{"compound": "BiPd4As2PBr4", "space_group": "P1, triclinic", "system": "1 + 1 superlattice", "method": "DFT-PBE", "theoretical band gap [eV]": 0.00}
{"compound": "HfZrGeSiO8", "space_group": "I-4", "system": "1 + 1 superlattice", "method": "rSCAN", "mean electron effective mass [m_e]": 2.92}
{"compound": "NiCoSi4", "space_group": "P4/nmm, tetragonal", "system": "2 + 2 superlattice", "method": "DFT (LDA)", "volume [Å³/atom]": 12.5}
{"compound": "Cd4S2TeSe", "space_group": "I-42m", "method": "DFT-PBE", "theoretical band gap [eV]": 0.70}
{"compound": "Tl2Eu", "space_group": "P63/mmc, hexagonal", "method": "DFT (LDA)", "remark": "doubtful", "density of states within about 0.4 eV of the Fermi level [states/eV per atom]": 1.043, "spin polarisation near the Fermi level [%]": 70.97}
{"compound": "SnPbSSe", "space_group": "Pmm2, orthorhombic", "method": "DFT-PBE", "remark": "doubtful", "shear modulus (Hill average) [GPa]": 20.05, "Young's modulus (Hill average) [GPa]": 51.61, "Poisson's ratio (Hill average)": 0.287, "longitudinal speed of sound in a polycrystal [km/s]": 3.253, "transverse speed of sound in a polycrystal [km/s]": 1.777, "elastic Debye temperature [K]": 193.0}
{"compound": "AlAgTe2", "space_group": "P3m1, trigonal", "method": "DFT (LDA)", "volume [Å³/atom]": 29.7, "experimental value": "AlAgTe2 (I-42d): volume 29.31 Å³/atom (diffraction)"}
{"compound": "PbSnGeSi", "space_group": "P-4m2, tetragonal", "system": "2 + 2 superlattice", "method": "DFT-PBEsol", "remark": "doubtful: the k-mesh, or the interpolation on it, may be too coarse", "density of states within about 0.4 eV of the Fermi level [states/eV per atom]": 0.100}